{"compound": "ZrV2WN2", "space_group": "Pmma", "method": "HSE06", "theoretical bandgap [eV]": 0.00}
{"compound": "ZrMoSi (100)", "space_group": "Pnma", "system": "thickness t = 13.9 Å", "method": "HSE06", "remark": "doubtful: it includes the strain energy of another functional's geometry", "γ_surf [J m⁻²]": 3.13}
{"compound": "NaTl2CrCl6 (10-10)", "space_group": "P-3m1", "system": "thickness t = 11.9 Å", "method": "r2SCAN+rVV10", "ionisation energy [eV]": 6.60}
{"compound": "kotulskite (PdTe)", "system": "(11-20) face, thickness t = 12.5 Å", "method": "PBEsol", "work function [eV]": 4.70}
{"compound": "Hg3ZrSe2Cl6", "space_group": "P2_1/c", "system": "Ga_Hg (site 1 of 2), 16.7% Ga-doped", "method": "EV93", "total spin moment per cell [Bohr magnetons]": 1.016, "largest local spin magnetic moment μ_spin [Bohr magnetons]": 0.296}
{"compound": "BaIn2O4", "space_group": "Fd-3m", "method": "MACE-MPA-0 (machine-learned potential)", "atomic volume [A^3/atom]": 17.0, "expt.": "BaIn2O4 (P21/c): volume = 14.68 Å³/atom (diffraction)"}
{"compound": "Ba3LaSn2O9", "space_group": "P-3m1", "method": "LDA", "density of states N(E) averaged over approximately EF ± 0.4 eV [states/eV per atom]": 0.668}
{"compound": "RbLiPbCl6 (11-20)", "space_group": "P312", "system": "thickness t = 13.2 Å", "method": "HSE06", "electron affinity (EA) [eV]": 5.94}